crystal, symmetry, case, experimental value, functional, remark, result
PbAg₂SrS₄, I-42m, "+1.5% strain along the [100] axis, no transverse cell relaxation", -, DFT-r2SCAN, -, average nearest-neighbor distance 2.621 Å; distance from sulfur to the closest atom in its first coordination shell 2.505 Å; distance from sulfur to the furthest atom in its first coordination sphere 2.510 Å
Ti3MoC2As2, P3m1, -, -, PET-OMat-S (machine-learned potential), -, elastic modulus C44 148.7 GPa; Poisson's ratio (Hill) 0.252; longitudinal sound velocity vl (polycrystalline) 7.062 km s⁻¹; transverse wave speed cT in a polycrystalline solid 4.069 km s⁻¹; Debye temperature from elastic wave velocities 567.9 K
AlPd₂Fe₂, R-3m, cell parameters taken from Fe₂Co₂Al, -, DFT-r2SCAN, -, N(E) within ~0.2 eV of EF 0.591 states/eV per atom; spin polarisation near the Fermi level -49.08 %; maximum atom-resolved spin moment 2.753 Bohr magnetons
Rh2Ni2Mg3In, Fmmm, +1.5% biaxial strain in the (100) plane, -, PET-MAD-S 1.6 (machine-learned potential), without LO-TO splitting, ω_max(Γ) 319 1/cm
Pb₃CdS₂Se₂, Pmm2, -, -, PET-OMAD-S (machine-learned potential), -, Hill-averaged shear modulus GH 24.20 GPa; Hill-averaged Young's modulus 63.35 GPa; Poisson's ratio (Hill) 0.309; longitudinal sound velocity vl (polycrystalline) 3.355 km s⁻¹; transverse wave speed cT in a polycrystalline solid 1.764 km s⁻¹; Debye temperature from elastic wave velocities 199.5 K
PdCo₃Ni₂, P-6m2, "biaxial ε∥ = -0.5%, (11-20) plane", -, DFT-PBEsol, -, minimum optical phonon frequency ω_min at the Γ point (imaginary modes negative) 73.27 1/cm
ZrMnAu₂Se₄, Fmm2, -, -, optPBE-vdW, -, E_f -0.43 eV/atom
PbTi₅, P2/m, -, -, r2SCAN+SOC, -, N(E) within ~0.4 eV of EF 1.131 states/eV per atom
Au₂Ge₂BiSb, Pm, -, -, DFT-PBEsol, -, mean atomic volume 22.3 Å³/atom
MgLi₂GeTe₄, I-4, -, -, CHGNet 0.3.0 (machine-learned potential), -, mean atomic volume 31.1 Å³/atom
CdRhIrTi, F-43m, -, -, r2SCAN+SOC, -, E_f -0.54 eV/atom
Si₂CGe, P6₃mc, -, -, r2SCAN+D3(BJ), -, calculated bandgap energy 0.00 eV
SrIn4, I4/mmm, -, -, r2SCAN+rVV10, -, mean atomic volume 28.6 Å³/atom
HgSe, Pnma, "biaxial ε∥ = -1.5%, (100) plane", -, r2SCAN+D3(BJ), -, distance from selenium to the furthest atom in its first coordination sphere 2.627 Å; strain along the (100) plane normal 1.669 %
GaIn₅S₈, I-4, at 8 GPa, -, DFT (LDA), doubtful: it relaxed to a cell whose proportions differ from the given one's by over 8%, mean atomic volume 17.8 Å³/atom
Al₃GaN₂P₂, P3m1, "biaxial ε∥ = +4.5%, (0001) plane", -, vdW-DF2, -, mean atomic volume 17.6 Å³/atom
Zn₂BeMgTe₄, R3m, -, -, DFT-r2SCAN, -, calculated minimum vertical band gap 2.201 eV
Cd2Pb2P3Sb, C2, -, -, r2SCAN+rVV10, -, N(E) within ~0.2 eV of EF 0.023 states/eV per atom
PdCoRuW, Pmmm, -, -, MS-B86bl, -, total magnetic moment per atom 0.30 μB per atom
Cd₂RbCsP₂, P4mm, "(001) in-plane biaxial strain of +1.6%, no out-of-plane cell relaxation", -, DFT-r2SCAN, without LO-TO splitting, ω_max(Γ) 234 1/cm
MgS₂, Pnnm, -, -, DFT (LDA), -, mean atomic volume 18.5 Å³/atom
AuRu₂Y₃, P4/mmm, "+3% strain along the [100] axis, no transverse cell relaxation", -, PET-OMAD-S (machine-learned potential), -, strain-induced change in total energy 9.395 meV per atom; applied uniaxial stress (σ > 0 for tension) 4.908 GPa
MoW₃S₄Te₄, P3m1, "biaxial ε∥ = -3%, (0001) plane", -, r2SCAN+D3(BJ), -, mean atomic volume 20.4 Å³/atom
InBi₃S₆, R3m, "biaxial ε∥ = +3%, (0001) plane", -, HSE06+D3(BJ), -, mean atomic volume 24.5 Å³/atom
RhIn2, Cmc21, -, -, MACE-MPA-0 (machine-learned potential), -, mean atomic volume 22.9 Å³/atom
Ge₃SnTe₄, R-3m, -, "Ge3SnTe4 (alloy, R3m): shear modulus 16.5 GPa (resonant ultrasound spectroscopy at room temperature), Young's modulus 42.9 GPa (resonant ultrasound spectroscopy at room temperature)", MACE-MPA-0 (machine-learned potential), -, Hill-averaged shear modulus GH 27.96 GPa; Hill-averaged Young's modulus 69.55 GPa; elastic modulus C11 80.75 GPa; elastic modulus C12 18.58 GPa; elastic modulus C13 35.26 GPa; elastic modulus C33 67.56 GPa
Ga₃InNP₂As, Pmm2, "biaxial ε∥ = +3%, (001) plane", -, CAM-B3LYP, -, calculated bandgap energy 3.22 eV
Re₂STe₃, P-3m1, -, -, rVV10, -, E_f 0.16 eV/atom
CuSiAsSe, R3m, -, -, SevenNet-l3i5 (machine-learned potential), -, E_f -0.15 eV/atom
Pb₂SSe, I4₁/amd, -, -, AM05, without LO-TO splitting, ω_max(Γ) 179 1/cm
1T-TaSe2, P-3m1, -1% uniaxial strain along [1-100], -, HSE06+D3(BJ), -, N(E) within ~0.2 eV of EF 0.368 states/eV per atom; ⟨vF⟩ 7.227 10⁵ m/s; strain-induced change in total energy 1.077 meV per atom; applied uniaxial stress (σ > 0 for tension) -1.677 GPa
LiIn₄I₅, R-3m, cell parameters taken from Ag₄LiI₅, -, DFT-r2SCAN, without LO-TO splitting, ω_max(Γ) 272 1/cm